| crystal | space group | system | observed | functional | average volume per atom [Å3/atom] |
|---|---|---|---|---|---|
| Ag3AsSe3 | R3c | at 1.5 GPa | Ag3AsSe3 (R3c) at ambient pressure: volume 23.06 Å³/atom (diffraction) | PBEsol | 21.3 |
| α-Si3N4 | - | - | volume 10.49 Å³/atom (diffraction) | r²SCAN | 10.4 |